Compound  Space group  System  Theory  Remark  Computed band gap [eV]  measured
ordered GaAs₀.₂₅P₀.₅Sb₀.₂₅  I4̄  -  HSE06 hybrid DFT  -  1.46  -
InLuO₈Sb₂  Cm  -  LC-ωPBE  -  9.00  -
BaIr₂Pd  R3m  -  HSE06 hybrid DFT  -  0.00  -
2H-ScCuO2  P63/mmc  at 2.5 GPa  HSEsol  -  3.63  ScCuO2 (phase not stated) at ambient pressure: optical gap 3.3 eV
CCr₄N₃Ti₄  I4mm  -  r2SCAN+rVV10  -  0.00  -
CdCl₃Cs  P6₃/mmc  cell parameters taken from FrCdCl₃  HSE06 hybrid DFT  -  5.10  CdCl3Cs (hexagonal perovskite, P63/mmc): optical gap 5.13 eV (nanostructure, diffuse reflectance UV-vis)
Cd₂Hg₄STe₅  P3m1  +1% axial strain in the [11̄00] direction  r2SCAN+SOC  -  0.00  -
ordered Mg₀.₄Hg₀.₄Zn₀.₂S  I4̄m2  -  PBE0  -  2.76  -
Cr₃V₂  I4/mmm  biaxially strained by -1% in the (110) plane  HSE06 hybrid DFT  -  0.00  -
BeSeTe₄Zn₄  Imm2  -  HSE06 hybrid DFT  -  2.36  -
chalcopyrite As₂MgSi  -  biaxially strained by -3% in the (001) plane  HSE06 hybrid DFT  -  2.13  unstrained As2MgSi (I-42d): band gap 1.83 eV
Ba₃Bi₂Ca₂O₂  P4̄m2  cell parameters taken from Sr₃Ca₂Bi₂O₂  vdW-DF3-opt2  -  0.24  -
AgNb₆Ta  Pm3̄  -  DFT-LDA  -  0.00  -
Al₅AsInSb₅  P3m1  under 6 GPa pressure  B1WC  -  1.64  -
Hf₂NZn  P6₃/mmc  -  r2SCAN meta-GGA  -  0.00  -
CsCuNa₂O₂  I4/mmm  -  r2SCAN meta-GGA  -  2.35  -
ScZrZn  P4/nmm  -  HSE06 hybrid DFT  -  0.00  -
ordered SiZr₀.₅Ti₀.₅O₄  Imm2  -  HISS  -  4.57  -
TiGa2Al  I-4m2  -  HSE03+SOC  -  0.00  -
AlBaCuSi₂  I4̄m2  uniaxial ε_[001] = +1.6%, ε⊥ = 0  DFT-LDA  -  0.00  -
HfZn₃  Pm3̄m  -  HSEsol  -  0.00  -
Pb2Sb2O7  Imma  -  TM  -  1.90  -
Cd6TeS5  Cm  -  HSE06+D3(BJ)  -  1.52  -
ordered Cd₀.₇₅Zn₀.₂₅S₀.₂₅Te₀.₇₅  R3m  biaxially strained by +3% in the (112̄0) plane  sX-LDA  -  0.49  -
Co₅Mg  P6̄2m  -  AM05  -  0.00  -
In2Al2PSb3  P3m1  on the lattice of In2Al2PAs3  SCAN  -  0.00  -
Hg5S4Se  I4/mmm  -  HISS  -  0.00  -
InGa2Si  Pmmm  -  HSE06 hybrid DFT  -  0.00  -
IrCu2Zn  I4/mmm  -  r2SCAN meta-GGA  -  0.00  -
F₂Mn₂OSr₂Te₂  I4/mmm  -  GGA-PBEsol  -  0.00  -
AsAuSr₂  R3̄m  -  vdW-DF3-opt1  doubtful: the gap is so narrow that the bands may be crossed or inverted  0.07  -
NiB  P63/mmc  -  HSE12s  -  0.00  NiB (Cmcm): band gap 0 eV (metallic, no gap)